DFT results

Q: What does r²SCAN+D3(BJ) give for MoBr6 [P-31m]?
A: The volume per atom is 28.9 Å³/atom.

Task: estimate the AM05 result for Li2IrGa [F-43m].
Answer: volume per atom 13.0 Å³/atom
Experimentally, Li2IrGa (Fm-3m) has a volume of 13.77 Å³/atom (diffraction).